Task: estimate the AM05 result for NaMnF3 (sodium manganese trifluoride) (Pnma).
Answer: average volume per atom 12.8 Å^3/atom
As measured, it has a volume of 12.76 Å³/atom (diffraction).

Task: estimate the HSEsol result for BaMnO3 (barium manganite) (P6_3mc).
Answer: average volume per atom 13.1 Å^3/atom
Measurements on BaMnO3 (P63/mmc) find a volume of 13.54 Å³/atom (diffraction).

Q: What does HSE06 hybrid DFT give for hcp cobalt?
A: The average volume per atom is 12.1 Å^3/atom.
When Co (P63/mmc) is measured, the volume is 11.07 Å³/atom (diffraction).

Task: estimate the r2SCAN meta-GGA result for LiBa4Ga5Se12 (P-421c).
Answer: average volume per atom 28.1 Å^3/atom
When it is measured, the volume is 27.35 Å³/atom (93 K, diffraction).

Task: estimate the optB88-vdW result for the Rh-Ga compound RhGa3 (P4_2/mnm).
Answer: average volume per atom 18.0 Å^3/atom
Experimentally, RhGa3 (Cmc21) has a volume of 15.56 Å³/atom (diffraction).

Q: What does HSE06 hybrid DFT give for cubic Laves phase Fe2Y?
A: The average volume per atom is 17.9 Å^3/atom.

Q: What does DFT (PBE) give for MoOCl2 (molybdenum oxydichloride) (C2/m)?
A: The average volume per atom is 22.7 Å^3/atom.

Q: What does vdW-DF3-opt2 give for α-manganese sulphate?
A: The average volume per atom is 12.0 Å^3/atom.
In the lab, it shows a volume of 12.09 Å³/atom (diffraction).

Q: What does B3LYP give for CsYCdSe3 (Cmcm)?
A: The average volume per atom is 34.4 Å^3/atom.
In experiments on CsYCdSe3 (Cmcm), the volume is 30.91 Å³/atom (153 K, diffraction).

Q: What does r²SCAN0 give for zircon dysprosium vanadate?
A: The average volume per atom is 13.0 Å^3/atom.
Experiment gives DyVO4 (I41/amd) a volume of 13.34 Å³/atom (diffraction).

Q: What does revTPSS give for cesium mercury iodide (Cs2Hg3I8) (Cm) (remark: it relaxed far from the starting structure)?
A: The average volume per atom is 51.6 Å^3/atom.
As measured, Cs2Hg3I8 (Cm) has a volume of 45.23 Å³/atom (294 K, diffraction).

Q: What does PET-OMat (a learned potential that was trained on PBE), at its own relaxed structure and not DFT's give for half-Heusler SnPtMn (F-43m)?
A: The average volume per atom is 20.0 Å^3/atom.
Experiment gives SnPtMn (F-43m) a volume of 20.48 Å³/atom (diffraction).

Task: estimate the DFT-LDA result for L12 Pt3Fe (Pm-3m).
Answer: average volume per atom 14.0 Å^3/atom
When it is measured, the volume is 14.42 Å³/atom (diffraction).

Task: estimate the DFT (PBE) result for NaH (Fm-3m).
Answer: average volume per atom 14.1 Å^3/atom
When it is measured, the volume is 14.53 Å³/atom (diffraction).

Task: estimate the revPBE result for titanium tin carbide MAX phase (P6_3/mmc).
Answer: average volume per atom 15.3 Å^3/atom

Task: estimate the BLYP result for defect chalcopyrite zinc thiogallate.
Answer: average volume per atom 23.1 Å^3/atom

Q: What does DFT-LDA give for Ba3NiTa2O9 (barium nickel tantalate) (P-3m1)?
A: The average volume per atom is 12.9 Å^3/atom.
In experiments on it, the volume is 13.53 Å³/atom (diffraction).

Task: estimate the SCAN result for Na2Ta4O11 (R-3c).
Answer: average volume per atom 11.9 Å^3/atom
Measurements on Na2Ta4O11 (R-3c) find a volume of 11.92 Å³/atom (293 K, diffraction).

Q: What does r²SCAN+rVV10 give for beryllonite (sodium beryllium phosphate)?
A: The average volume per atom is 10.5 Å^3/atom.
In the lab, it shows a volume of 10.65 Å³/atom (diffraction).

Q: What does rev-vdW-DF2 give for Na2SiO3 (Cmc21)?
A: The average volume per atom is 13.0 Å^3/atom.
When it is measured, the volume is 12.58 Å³/atom (diffraction).

Q: What does r2SCAN meta-GGA give for NZP-type RbTi2P3O12?
A: The average volume per atom is 13.2 Å^3/atom.
In the lab, it shows a volume of 12.97 Å³/atom (295 K, diffraction).

Task: estimate the vdW-DF3-opt2 result for olivine ZnTm2S4.
Answer: average volume per atom 22.8 Å^3/atom
Measurements on it find a volume of 23.21 Å³/atom (diffraction).

Task: estimate the AFQMC result for diamond-cubic Ge (Fd-3m) (on the r2SCAN structure) (remark: in a supercell of 8 atoms, carried to the infinite crystal by the RPA).
Answer: average volume per atom 22.4 Å^3/atom
Measurements on it find a volume of 22.63 Å³/atom (298 K, diffraction).

Task: estimate the vdW-DF3-opt2 result for Pb5Ge3O11 (P3).
Answer: average volume per atom 17.2 Å^3/atom
Experiment gives it a volume of 16.76 Å³/atom (diffraction).